First-principles data

trigonal Ti2Sn3S10 (P-3m1); MACE-MPA-0+D3(BJ) (machine-learned potential); c44: 13.80 GPa; Poisson's ratio (Hill): 0.257
zircon-type lutetium phosphate (I41/amd); DFT (PBEsol); c44: 81.58 GPa; Poisson's ratio (Hill): 0.301; vL (polycrystal): 6.235 km s⁻¹; aggregate shear-wave velocity VS: 3.326 km s⁻¹; ΘD (elastic): 490.8 K [measured: C44 = 84.6 GPa (Brillouin scattering), Poisson's ratio = 0.31 (Hill average of elastic constants measured by Brillouin scattering), longitudinal speed of sound = 6.396 km/s (single crystal, Hill average of earlier measured single-crystal elastic constants), transverse speed of sound = 3.351 km/s (single crystal, Hill average of earlier measured single-crystal elastic constants), Debye temperature = 495.1 K (single crystal, from elastic constants)]
TiPtGe (P63/mmc); PET-OMAD-S (machine-learned potential); c44: 51.75 GPa; Poisson's ratio (Hill): 0.347; vL (polycrystal): 4.664 km s⁻¹; aggregate shear-wave velocity VS: 2.260 km s⁻¹; ΘD (elastic): 306.4 K
tetragonal MoPt3Cu2 (P4/mmm); EAM (force field); c44: 74.28 GPa; Poisson's ratio (Hill): 0.386; vL (polycrystal): 3.996 km s⁻¹; aggregate shear-wave velocity VS: 1.724 km s⁻¹; ΘD (elastic): 241.7 K
tetragonal Ce3Ni2O6 (I4/mmm); PET-OMat-S (machine-learned potential); c44: 19.95 GPa; Poisson's ratio (Hill): 0.334
LaTi2MgC (P4/mmm); PET-OMat-S (machine-learned potential); c44: 20.40 GPa; Poisson's ratio (Hill): 0.298; vL (polycrystal): 5.348 km s⁻¹; aggregate shear-wave velocity VS: 2.870 km s⁻¹; ΘD (elastic): 353.0 K
rhombohedral CaIn2As2 (R-3m); DFT (PBEsol); c44: 27.95 GPa; Poisson's ratio (Hill): 0.252; vL (polycrystal): 4.166 km s⁻¹; aggregate shear-wave velocity VS: 2.398 km s⁻¹; ΘD (elastic): 266.3 K
rhombohedral In7P5As2 (R3m); DFT (PBEsol); c44: 26.56 GPa; Poisson's ratio (Hill): 0.293; hardness (Vickers, empirical estimate): 4.569 GPa; vL (polycrystal): 4.536 km s⁻¹; aggregate shear-wave velocity VS: 2.454 km s⁻¹; ΘD (elastic): 274.6 K
tetragonal TiAgZnSn (P4mm); DFT (PBEsol); c44: -8.27 GPa; Drude plasma energy ħω_p averaged over directions: 3.625 eV; Drude ħω_p (ab-plane component): 4.156 eV; free-carrier plasma energy in the c direction: 2.207 eV; bulk resistivity × MFP, directional mean: 15.72 10⁻¹⁶ Ω m²; basal-plane resistivity scaling figure of merit (ρ0λ): 12.51 10⁻¹⁶ Ω m²
rhombohedral MoAu3 (R-3m); EAM (force field); c44: 23.56 GPa; Poisson's ratio (Hill): 0.409; vL (polycrystal): 3.371 km s⁻¹; aggregate shear-wave velocity VS: 1.321 km s⁻¹; ΘD (elastic): 173.2 K
tetragonal Ti4CuGa (I422); PET-OMat-S (machine-learned potential); c44: 40.67 GPa; Poisson's ratio (Hill): 0.381; vL (polycrystal): 5.094 km s⁻¹; aggregate shear-wave velocity VS: 2.232 km s⁻¹; ΘD (elastic): 296.5 K
cubic LuAl (Pm-3m); r2SCAN meta-GGA; c44: 82.44 GPa; Poisson's ratio (Hill): 0.259
trigonal SrMgCu2As2 (P-3m1); DFT (PBEsol); c44: 31.69 GPa; Poisson's ratio (Hill): 0.280; vL (polycrystal): 4.545 km s⁻¹; aggregate shear-wave velocity VS: 2.511 km s⁻¹; ΘD (elastic): 314.4 K
Sc2GaAlN4 (P4/mmm); PET-MAD-S 1.6 (machine-learned potential); c44: 184.5 GPa; Poisson's ratio (Hill): 0.193; vL (polycrystal): 9.370 km s⁻¹; aggregate shear-wave velocity VS: 5.781 km s⁻¹; ΘD (elastic): 874.6 K
CuHg2InTe4 (I-42m); r2SCAN meta-GGA; c44: 24.08 GPa; Poisson's ratio (Hill): 0.328; vL (polycrystal): 3.121 km s⁻¹; aggregate shear-wave velocity VS: 1.579 km s⁻¹; ΘD (elastic): 164.6 K
tetragonal InY2Ag (P4/mmm); PET-MAD-S 1.6 (machine-learned potential); c44: 35.40 GPa; Poisson's ratio (Hill): 0.307; vL (polycrystal): 3.801 km s⁻¹; aggregate shear-wave velocity VS: 2.004 km s⁻¹; ΘD (elastic): 227.2 K
cubic La2CuGe (Fm-3m); DFT (PBEsol); c44: 23.00 GPa; Drude plasma energy ħω_p averaged over directions: 3.316 eV; bulk resistivity × MFP, directional mean: 16.75 10⁻¹⁶ Ω m²; Poisson's ratio (Hill): 0.364; vL (polycrystal): 3.545 km s⁻¹; aggregate shear-wave velocity VS: 1.641 km s⁻¹
BaGaSiF (P4/nmm); DFT (PBEsol); c44: 14.51 GPa; Poisson's ratio (Hill): 0.342; vL (polycrystal): 3.863 km s⁻¹; aggregate shear-wave velocity VS: 1.893 km s⁻¹; ΘD (elastic): 229.5 K
rhombohedral CsRb2PF6 (R3); SevenNet-0 (machine-learned potential); c44: 7.68 GPa; Poisson's ratio (Hill): 0.400; vL (polycrystal): 2.691 km s⁻¹; aggregate shear-wave velocity VS: 1.097 km s⁻¹; ΘD (elastic): 133.1 K
rhombohedral ScCdInO4 (R3m); MACE-MPA-0 (machine-learned potential); c44: 25.24 GPa; Poisson's ratio (Hill): 0.375; vL (polycrystal): 5.574 km s⁻¹; aggregate shear-wave velocity VS: 2.496 km s⁻¹; ΘD (elastic): 346.1 K
tetragonal CuInSnTe4 (I-4); DFT (PBEsol); c44: 20.86 GPa; Poisson's ratio (Hill): 0.253; vL (polycrystal): 2.806 km s⁻¹; aggregate shear-wave velocity VS: 1.615 km s⁻¹; ΘD (elastic): 168.3 K
Ti2PtNiAl2 (P-6m2); SevenNet-l3i5 (machine-learned potential); c44: 33.68 GPa; Poisson's ratio (Hill): 0.392; vL (polycrystal): 5.261 km s⁻¹; aggregate shear-wave velocity VS: 2.218 km s⁻¹; ΘD (elastic): 303.7 K
trigonal Pb6SSe4Te (P3m1); PET-OMat-S (machine-learned potential); c44: 35.70 GPa; Poisson's ratio (Hill): 0.279; vL (polycrystal): 3.060 km s⁻¹; aggregate shear-wave velocity VS: 1.694 km s⁻¹; ΘD (elastic): 180.1 K
trigonal Li3YAs2 (P-3m1); DFT (PBEsol); c44: 50.32 GPa; Poisson's ratio (Hill): 0.172; vL (polycrystal): 5.408 km s⁻¹; aggregate shear-wave velocity VS: 3.404 km s⁻¹; ΘD (elastic): 433.9 K
cubic MgZrPdZn (F-43m); DFT (PBEsol); c44: 66.40 GPa; Drude plasma energy ħω_p averaged over directions: 3.518 eV; bulk resistivity × MFP, directional mean: 17.94 10⁻¹⁶ Ω m²; Poisson's ratio (Hill): 0.326; vL (polycrystal): 4.977 km s⁻¹; aggregate shear-wave velocity VS: 2.529 km s⁻¹
YScAuAg (P4mm); PET-MAD-S 1.6 (machine-learned potential); c44: 35.12 GPa; Poisson's ratio (Hill): 0.324; vL (polycrystal): 3.805 km s⁻¹; aggregate shear-wave velocity VS: 1.942 km s⁻¹; ΘD (elastic): 232.6 K
Cu2HgSiSe4 (I-42m); DFT (PBEsol); c44: 34.47 GPa; Poisson's ratio (Hill): 0.339; vL (polycrystal): 4.034 km s⁻¹; aggregate shear-wave velocity VS: 1.991 km s⁻¹; ΘD (elastic): 237.3 K
hexagonal Y3IrCu2Al3 (P-62m); PET-OMat-S (machine-learned potential); c44: 44.19 GPa; Poisson's ratio (Hill): 0.338; vL (polycrystal): 4.479 km s⁻¹; aggregate shear-wave velocity VS: 2.216 km s⁻¹; ΘD (elastic): 275.5 K
hexagonal BaZnOTe (P63mc); MACE-MPA-0+D3(BJ) (machine-learned potential); c44: 24.68 GPa; Poisson's ratio (Hill): 0.299; vL (polycrystal): 3.751 km s⁻¹; aggregate shear-wave velocity VS: 2.010 km s⁻¹; ΘD (elastic): 227.3 K
tetragonal TiMo5Ge2 (P-4m2); MACE-MPA-0 (machine-learned potential); c44: 88.91 GPa; Poisson's ratio (Hill): 0.310; vL (polycrystal): 6.516 km s⁻¹; aggregate shear-wave velocity VS: 3.417 km s⁻¹; ΘD (elastic): 458.4 K
InAl2BAs4 (R3m); DFT (PBEsol); c44: 33.52 GPa; Poisson's ratio (Hill): 0.290; hardness (Vickers, empirical estimate): 5.365 GPa; vL (polycrystal): 5.134 km s⁻¹; aggregate shear-wave velocity VS: 2.790 km s⁻¹; ΘD (elastic): 331.8 K
TiWRuC (P-6m2); SevenNet-l3i5 (machine-learned potential); c44: 53.46 GPa; Poisson's ratio (Hill): 0.384; vL (polycrystal): 5.666 km s⁻¹; aggregate shear-wave velocity VS: 2.462 km s⁻¹; ΘD (elastic): 354.4 K